Simulation summary

- beta-TaNO [P21/c]: r2SCAN volume 10.7 Å³/atom [experiment: volume = 10.66 Å³/atom (diffraction)]
- V₂O₅ (vanadia) [P2₁/c]: PBEsol volume 13.9 Å³/atom [experiment: V2O5 (Pmmn): volume = 12.91 Å³/atom (diffraction)]
- antifluorite rubidium sulphide [Fm3̄m], (001) in-plane biaxial strain of -3%: PBEsol volume 36.1 Å³/atom [experiment: unstrained Rb2S (Fm-3m): volume = 37.31 Å³/atom (diffraction)]
- YIn₂GaN₄ [Pmm2]: PBE volume 12.8 Å³/atom
- Cs₂Ni₂O₃F₂ [C2/m]: PBE+U volume 20.1 Å³/atom
- rock-salt lanthanum monophosphide [Fm3̄m], (001) in-plane biaxial strain of -1.5%: PET-OMAD-S (machine-learned potential) volume 26.3 Å³/atom [experiment: unstrained LaP (Fm-3m): volume = 27.18 Å³/atom (diffraction)]
- pyrite-type ZnSe2 [Pa-3]: PET-OMat-S (machine-learned potential) volume 21.6 Å³/atom
- NaTl (sodium thallide) [P4/mmm], Pm3̄m ordering: PET-MAD-S 1.6 (machine-learned potential) volume 27.0 Å³/atom [experiment: NaTl (Fd-3m): volume = 25.97 Å³/atom (diffraction)]
- In₂AlN₃ [P3m1]: PBEsol volume 13.8 Å³/atom
- antiperovskite Sc₃InB [Pm3̄m], 12 GPa: AM05 volume 17.7 Å³/atom [experiment: Sc3InB (Pm-3m) at ambient pressure: volume = 18.96 Å³/atom (diffraction)]
- chalcopyrite zinc germanium diarsenide [I4̄2d]: PBE+D3 volume 22.8 Å³/atom [experiment: volume = 22.40 Å³/atom (diffraction)]
- MgGe₂SnTe₅ [P3m1]: rev-vdW-DF2 volume 28.5 Å³/atom